DFT results

Cu1 Gd1 I5 K1 (space group C2/c) by r2SCAN+rVV10 => largest atomic moment 7.00 μB, magnetisation 0.26 T, lead of parallel spins over the best other order 0.0 meV per magnetic atom
Ga1 Y1 (space group Pnma) by r²SCAN => formation energy -0.8 eV/atom [experiment: Ga1 Y1 (Cmcm): formation enthalpy = -140 kJ/mol (powder, high-temperature direct synthesis calorimetry)]
A-type lanthanum(III) oxide by HSE06 => computed least direct gap 5.40 eV, density 6.63 g/cm³, energy above competing phases 19 meV/atom [experiment: density = 6.48 g/cm³ (hexagonal, X-ray cell dimensions); La2O3 (C-form, Ia-3): optical gap = 5.6 eV (film, onset of strong absorption, UV absorption edge)]
Br6 Mn1 Nb1 (space group P-31m) by r2SCAN+U+rVV10 (remark: the magnetic order is undecided) => largest atomic moment 4.48 μB, magnetisation 0.20 T, lead of parallel spins over the best other order 0.0 meV per magnetic atom